First-principles data

Ca5B3O9F in Cm; vdW-DF; electron effective mass 0.62 m_e
FeMo2B2 in P4/mbm; r²SCAN; atomic volume 10 Å3/atom [experimental value: volume = 10.60 Å³/atom (diffraction)]
D03-ordered AlFe3; PET-OMat-S (machine-learned potential); atomic volume 12 Å3/atom
SnHgK2Se4 in I-42m; PBEsol; atomic volume 28 Å3/atom [experimental value: volume = 28.27 Å³/atom (diffraction)]
Co3PdPt2 in P3m1; WC; total magnetic moment per atom 1.1 μB/atom
ordered In0.5Ga0.5BN2 in P3m1; TASK; onset of the high-absorption region (α ≥ 10/μm) 3.775 eV; optical reflectivity at a wavelength of 589 nm 16.24 %; real part of the complex refractive index at 589 nm 2.342; extinction coefficient at 589 nm 0.123; real part of the complex refractive index at 193 nm 2.555; extinction coefficient at 193 nm 0.588
CrNb4CN4 in I4mm; PBEsol; atomic volume 10 Å3/atom
Ni5Pt4Ru2Fe2 in Cm; PBEsol; ΔH_f 0.0 eV per atom
Sc4Sb2Se9 in Cm; r2SCAN+D3(BJ); hole conductivity effective mass (directional harmonic mean) 0.893 m_e
Ru2LaSrGe2 in P4mm, shear strain of +2.25% between the [100] and [001] directions; r²SCAN; DOS within ~0.2 eV of E_F 0.691 states/eV per atom; total energy per atom referenced to zero strain 0.895 meV per atom; shear stress 0.553 GPa
Te in R-3; rSCAN; calculated band gap 1.1 eV [experimental value: Te (P3121): band gap = 0.33 eV (0 K, direct)]
CrZr2HfN4 in C2; PBEsol; atomic volume 11 Å3/atom